DFT results

According to HSE06@PBE, alpha-CdSO4(100) surface (t_film = 6.6 Å) has an ionization potential of 8.95 eV.
When InAs (F-43m) is measured, the ionisation energy is 5.3 eV (photoemission threshold). According to RPBE, a wurtzite InAs(10$\bar{1}$0) slab (d$_{slab}$ = 15.1 Å) has an ionization potential of 4.82 eV.
At the PBEsol level, a two-dimensional (2D) nanosheet of SnPtSeS$_3$ shows an ionization potential of 5.76 eV.
According to r2SCAN, a two-dimensional (2D) nanosheet of CdSn$_3$O$_4$ [Amm2, no. 38] (layer count 2) (remark: doubtful) has an ionization potential of 5.21 eV.
In experiments on MoS2 (2H monolayer, P63/mmc), the ionisation energy is 6.02 eV (monolayer, UPS). At the HSE06@PBE level, a sheet of 3R-MoS2 [R3m] (3 layers) (remark: doubtful) shows an ionization potential of 5.34 eV.
At the PBEsol level, a two-dimensional (2D) nanosheet of SnHfO$_3$ shows an ionization potential of 5.52 eV.
At the r2SCAN level, an α-GeTe(11$\bar{2}$0) slab (d$_{slab}$ = 12.7 Å) shows an ionization potential of 4.93 eV.
At the PBE+D3(BJ) level, a two-dimensional (2D) nanosheet of ordered In$_{0.5}$Ga$_{0.5}$Se [R3m, no. 160] (1-layer slab) (remark: doubtful) shows an ionization potential of 5.84 eV.
At the PBE level, the (100) surface of MgZnO2 [Pmn21] (9.9 Å film) shows an ionization potential of 5.75 eV.
Experimentally, the (110) surface of InSb (F-43m) has an ionisation energy of 4.77 eV (single crystal, (110) face, photoelectric threshold). At the PBEsol level, an InSb(110) slab (d$_{slab}$ = 11.5 Å) shows an ionization potential of 4.54 eV.
According to PBE, an Al$_2$CS(11$\bar{2}$0) slab [R3m, no. 160] (d$_{slab}$ = 13.8 Å) has an ionization potential of 4.74 eV.
At the PBEsol level, the (11-20) surface of Cd4As2S [P3m1] (4.4 Å film) shows an ionization potential of 5.31 eV.